Mg2CdZnS4 (space group C2/m) by DFT-r2SCAN => calculated energy band gap 1.9 eV
Pb2ZrTiO6 (space group Pmm2) by DFT-PBE => calculated energy band gap 2.3 eV
C11Si (space group Cm) by DFT-r2SCAN => calculated energy band gap 2.4 eV
orthorhombic ZnGeN2 (space group Pna2_1) by DFT-PBE => calculated energy band gap 1.7 eV [experimental value: band gap = 3.3 eV (approximate value)]
CdZnAs4 (space group F222) by DFT-HSE06 => calculated energy band gap 0.9 eV
MoSeTe, sheet by DFT-HSE06 => calculated energy band gap 1.8 eV
InGaSe2, two-dimensional (2D) nanosheet, uniaxially strained by -1% along a shortest lattice vector by HSE06@PBE => calculated energy band gap 2.5 eV
Na6CSe (space group P-6m2) by revTPSS => calculated energy band gap 0.0 eV
BaSrHf2O6 (space group Pmm2) by HSE06@PBE => calculated energy band gap 5.4 eV
AuCu3Sn4 (space group P-6m2), under +5.4% shear between [1-100] and [0001] by DFT-PBEsol => calculated energy band gap 0.0 eV
CuPtS2 (space group P-3m1) by TPSS => calculated energy band gap 0.0 eV
SnSi5Ge6 (space group C2) by GFN1-xTB (tight binding) => calculated energy band gap 0.4 eV
defect chalcopyrite CdGa2Se4 (space group I-4), (110) biaxial strain, ε_∥ = +1.5%, ε_⊥ = 0 by HSE06@PBE => calculated energy band gap 2.2 eV [experimental value: unstrained CdGa2Se4 (I-4): band gap = 2.43 eV (single crystal, photoelectric measurements)]
ScCu2InO4 (space group P2/m) by PBE+U => calculated energy band gap 1.5 eV
zinc-blende CdTe (space group F-43m) by GW (G₀W₀@PBE) => calculated energy band gap 1.4 eV [experimental value: band gap = 1.5 eV (bulk)]
Si2GeSn (space group P3m1), at 4 GPa by DFT-r2SCAN => calculated energy band gap 0.2 eV
HfMoSe5 (space group I4mm), at 3 GPa by revPBE => calculated energy band gap 0.0 eV
ZrTiO4 (space group I-4m2), (001) in-plane biaxial strain of +3% by GW (G₀W₀@PBE) => calculated energy band gap 3.4 eV [experimental value: unstrained ZrTiO4 (alloy, Pbcn): band gap = 3.65 eV (diffuse reflectance at room temperature)]
Mg2Ni3P (space group R-3m) by DFT-PBEsol => calculated energy band gap 0.0 eV
rock-salt ZnO by DFT-r2SCAN => calculated energy band gap 1.5 eV [experimental value: ZnO (wurtzite, P63mc): band gap = 3.35 eV (300 K, direct)]
Hg2STe (space group P3m1) by DFT (LDA) => calculated energy band gap 0.0 eV
Ge3Si7 (space group Cm), -2.4% strain along [010], no Poisson relaxation by HSE06@PBE => calculated energy band gap 0.8 eV [experimental value: Si0.7Ge0.3 (alloy, amorphous): optical gap = 1.5 eV (film, hydrogenated (a-SiGe:H), Tauc plot)]
Ga3Al3NAs5 (space group Pmm2), (001) in-plane biaxial strain of -0.8% by HSE06@PBE => calculated energy band gap 1.1 eV
CrNiSe2 (space group P-3m1), at 7.5 GPa by DFT-PBE => calculated energy band gap 0.0 eV